Computed values

r2SCAN gives Zn2SnSe4 in I-42m a crystal density of 5.19 g/cm^3 and an E_coh per atom of 2.98 eV/atom.

r2SCAN+U+rVV10 predicts that Mn4SiO4(TeO3)Cl2 in P21/m has a bulk modulus B of 68 GPa.

r2SCAN+rVV10 predicts that antiperovskite GeOSr3 in Pnma has an E_form of -1.64 eV/atom.

r2SCAN+rVV10 predicts that tetragonal AgFSrTe in P4/nmm has an E_form of -2.17 eV/atom.

r2SCAN gives the (211) surface of tetragonal As2Fe4Hf in P42/mnm a work function of 4.46 eV.

optB86b-vdW predicts that tetragonal As2BaCu6 in P4/mmm has an E_form of -0.29 eV/atom.

r2SCAN gives orthorhombic Cs2GeLi2O4 in Ibam a calculated minimum direct band gap of 4.74 eV.

r2SCAN predicts that rhombohedral AsLiO3 in R3c has an average volume per atom of 8.5 A^3/atom. In experiments on AsLiO3 (R-3), the volume is 9.48 Å³/atom (diffraction).

r2SCAN gives the (031) surface of orthorhombic BNi3 in Pnma (no spin) a surface energy γ of 2.50 J m-2.

r2SCAN gives MgSiO3 in P-1 a bulk modulus B of 100 GPa. In experiments on MgSiO3 (orthorhombic perovskite, Pnma), the bulk modulus is 254 GPa.

r2SCAN+U predicts that BaMn2O4 in Pbcn has a maximum atomic magnetic moment μ_max of 3.23 μB, a spontaneous magnetization of 0.00 T and a ferromagnetic stabilization energy relative to the lowest competing magnetic order of -76 meV per magnetic atom.

r2SCAN gives orthorhombic BaGe2Ni in Cmcm a net magnetization of 0.00 μ_B/atom.

the RPA on a reaction (on r2SCAN's orbitals) predicts that rhombohedral CrF6Mg in R-3 has a RPA average voltage vs. Li down to 1.5 V of 3.24 V.

r2SCAN predicts that tetragonal AuBe2Zr2 in P4/mbm (species: O2) has an energy liberated on incorporation of O2 of 11.14 eV per molecule and a gravimetric O2 uptake in the first step of 12.1 %.

r2SCAN predicts that tetragonal GaGeLaNi2 in P4/nmm (no spin) has a crystal density of 7.71 g/cm^3, an E_coh per atom of 4.65 eV/atom and a density of states at the Fermi level of 0.796 per eV per atom.

r2SCAN gives rhombohedral ordered PbSe0.25S0.75 in R-3m an elastic shear modulus of 31 GPa and a Young's modulus of 79 GPa.